SiPtO4 in I41md
functional: DFT-r2SCAN
calculated Eg (direct): 1.684 eV

Ti2CuGe in P4/mmm, no. 123, +1% biaxial (001) strain at constant perpendicular cell length
functional: PET-OMat-S (machine-learned potential)
strain energy Es: 2.305 meV/atom
average in-plane stress (tensile positive): 2.459 GPa

InMnVBr6 in P312, no. 149
functional: PBEsol+DMFT
calculated energy gap: 0.00 eV

PdAgZn in I4mm, no. 107
functional: HSE12s
remark: doubtful: it relaxed to a cell whose proportions differ from the given one's by over 8%
calculated energy gap: 0.00 eV

Na2AgTlCl6 in R3
functional: DFT (LDA)
E_form: -1.25 eV/atom

RbNaCdF6 in P312, no. 149, [11-20]–[0001] shear strain: +3%
functional: DFT-r2SCAN
mean nearest-neighbour (NN) spacing: 2.157 Å
maximum first-shell bond length around fluorine: 2.289 Å

Sr2In3Sn in Cm, no. 8
functional: DFT-PBEsol
cell volume per atom: 29.2 Å³ per atom

tetragonal SrCuO2
functional: r2SCAN+D3(BJ)
electronic DOS in a window of about ±0.2 eV centered on the Fermi energy: 0.173 states/eV per atom
average Fermi velocity: 6.948 10⁵ m/s

NiZrF6 in Fm-3m, no. 225, biaxially strained by +0.75% in the (001) plane
functional: DFT-PBEsol
cell volume per atom: 16.0 Å³ per atom

Na2YBiSe4 in P2/m, no. 10, in the unit cell of Na2AcBiSe4
functional: B3PW91
calculated energy gap: 2.46 eV

CaMg5P4 in P-3m1, no. 164
functional: DFT-HSE06
bulk modulus: 63 GPa

zircon-type LuVO4 in I4_1/amd, no. 141, under an applied pressure of 6 GPa
functional: DFT-r2SCAN
calculated energy gap: 3.37 eV
experiment: LuVO4 (I41/amd) at ambient pressure: band gap = 3.79 eV (normal-incidence reflectance maximum)